We ran r²SCAN+rVV10 on C3 Sn1 Ti4 (#194) and found that its G-modulus is 141 GPa and its Young's modulus E is 339 GPa.
We ran r2SCAN meta-GGA on B2 Mo1 Nb2 (#127) and found that its G-modulus is 197 GPa and its Young's modulus E is 476 GPa.
When Ca1 O7 P2 V1 (#2) is calculated with r²SCAN+U, the G-modulus is 49 GPa and the Young's modulus E is 122 GPa.
When tetragonal KN₃ is calculated with r²SCAN+rVV10, the G-modulus is 15 GPa and the Young's modulus E is 39 GPa.
When Ga4 K2 O7 (#14) is calculated with r²SCAN+rVV10, the G-modulus is 37 GPa and the Young's modulus E is 92 GPa.
When ordered In₀.₈₇₅Ga₀.₁₂₅Sb (#216) is calculated with r²SCAN+rVV10, the G-modulus is 23 GPa and the Young's modulus E is 60 GPa.
When Al2 O5 Ti1 (#36) is calculated with r²SCAN+U, the G-modulus is 103 GPa and the Young's modulus E is 265 GPa. Experimentally, Al2 O5 Ti1 (Cmcm) has a Young's modulus of 13 GPa.
We ran r2SCAN meta-GGA on Pb1 Sn7 (#215) and found that its G-modulus is 22 GPa and its Young's modulus E is 56 GPa.
When Cr1 Ni6 Zn1 (#123) is calculated with r2SCAN meta-GGA, the G-modulus is 94 GPa and the Young's modulus E is 243 GPa.
When La3Re2O9 (P-1) is calculated with r²SCAN+rVV10, the G-modulus is 63 GPa and the Young's modulus E is 167 GPa.
We ran r2SCAN meta-GGA on Au1 Be1 Ta1 (#63) and found that its G-modulus is 112 GPa and its Young's modulus E is 283 GPa.
We ran r2SCAN meta-GGA on Cu3 O4 Y1 (#223) and found that its G-modulus is 53 GPa and its Young's modulus E is 145 GPa.
When Ca1 Co1 O8 P2 Sr1 (#2) is calculated with r²SCAN+U, the G-modulus is 39 GPa and the Young's modulus E is 102 GPa.
We ran r²SCAN+rVV10 on Cd1 O4 Sr3 (#221) and found that its G-modulus is 62 GPa and its Young's modulus E is 155 GPa.
We ran r2SCAN meta-GGA on Ba2 Ga3 Sn1 (#69) and found that its G-modulus is 34 GPa and its Young's modulus E is 80 GPa.
We ran r²SCAN+rVV10 on ordered Hf₀.₅Zr₁.₅C (#166) and found that its G-modulus is 75.3 GPa and its Young's modulus E is 192 GPa.
When Ba1 F6 Sn1 (#148) is calculated with r²SCAN+rVV10, the G-modulus is 29 GPa and the Young's modulus E is 74 GPa.
When Pd8 Te1 (#139) is calculated with r2SCAN meta-GGA, the G-modulus is 30 GPa and the Young's modulus E is 84 GPa.
When Ho1 In1 Pt1 (#189) is calculated with r2SCAN meta-GGA, the G-modulus is 37 GPa and the Young's modulus E is 99 GPa.
We ran r2SCAN meta-GGA on Sc9Al3N2 (P4/mmm) and found that its G-modulus is 75 GPa and its Young's modulus E is 178 GPa.
When La3AlC3 (Pmma) is calculated with r²SCAN+D4, the G-modulus is 34 GPa and the Young's modulus E is 86 GPa.
When Pr6GeN4 (Cmcm) is calculated with r2SCAN meta-GGA, the G-modulus is 59 GPa and the Young's modulus E is 148 GPa.
When Ni4 Si1 Y1 (#65) is calculated with r2SCAN meta-GGA, the G-modulus is 79 GPa and the Young's modulus E is 204 GPa.
We ran r2SCAN meta-GGA on Cd1 Mg2 O3 (#71) and found that its G-modulus is 88 GPa and its Young's modulus E is 221 GPa.
When Cr1 O4 W1 (#65) is calculated with r2SCAN meta-GGA, the G-modulus is 118 GPa and the Young's modulus E is 304 GPa.
When La2 O4 Zn1 (#62) is calculated with r²SCAN+rVV10, the G-modulus is 38 GPa and the Young's modulus E is 100 GPa.
We ran r2SCAN meta-GGA on scheelite-type HfSiO₄ and found that its G-modulus is 123 GPa and its Young's modulus E is 319 GPa. Measurements on HfSiO4 (I41/amd) find a Young's modulus of 297 GPa (powder, nanoindentation).
We ran DFT-LDA on Ba3 Ge5 (#63) and found that its G-modulus is 27 GPa and its Young's modulus E is 67 GPa.
We ran r2SCAN meta-GGA on Co1 Ga2 Gd1 (#63) and found that its G-modulus is 41 GPa and its Young's modulus E is 107 GPa.
When K1 Li1 Se1 (#129) (no spin) is calculated with r2SCAN meta-GGA, the G-modulus is 16.4 GPa and the Young's modulus E is 40.8 GPa.
When Ga15 Ir24 La8 Ti1 (#35) is calculated with r2SCAN meta-GGA, the G-modulus is 89 GPa and the Young's modulus E is 229 GPa.
When Li2AuSb (F-43m) is calculated with r²SCAN+rVV10, the G-modulus is 26 GPa and the Young's modulus E is 68 GPa.